DFT results

Formula; Space group; Theory; Enthalpy of formation [eV/atom]; experiment
skutterudite RhSb₃; -; r2SCANh; -0.52; formation enthalpy -140 kJ/mol (give or take 0.022, by direct synthesis calorimetry)
Pb₂V₂O₅(SeO₃)₂; P1̄, no. 2; optB88-vdW; -1.74; -
ZrSe₃; P2₁/m, no. 11; r2SCAN+D4; -1.24; -
LiInS₂; Pna2₁, no. 33; DFT (r2SCAN); -1.14; -
cubic BAs; F-43m; vdW-DF3-opt2; -0.03; -
TlBiS₂; R3̄m, no. 166; rev-vdW-DF2; -0.47; -
In₆S₇; P2₁/m, no. 11; HSEsol; -0.64; -
reedmergnerite (NaSi₃BO₈); -; optB86b-vdW; -2.75; -
avicennite (Tl₂O₃); -; DFT (LDA); -0.94; formation enthalpy -390 kJ/mol (298 K)
A15 Nb3Sn; Pm-3n; DFT (LDA); -0.21; NbSn0.3333 (alloy, Pm-3n): formation enthalpy -21.59 kJ/mol, or -0.1678 eV/atom (298 K, Knudsen effusion mass spectrometry at high temperature)
hexagonal GeO₂; -; DFT (r2SCAN); -1.71; formation enthalpy -551 kJ/mol (hexagonal, 298 K)
Sr2CdGe2OS6; P-421m; hybrid DFT (HSE06); -1.35; -
brannerite-type MgV₂O₆; C2/m, no. 12; BEEF-vdW, with its ensemble's spread; -2.50; formation enthalpy -526.19 kcal/mol (298 K)
PrRu4P12; Im-3; B3LYP; -0.68; -
Ni₂B; I4/mcm, no. 140; r2SCANh; -0.26; formation enthalpy -63.8 kJ/mol (tetragonal, 298 K)
Li2SO4·H2O; P21; rVV10; -1.70; formation enthalpy -414.2 kcal/mol for Li2SO4(H2O) (298 K)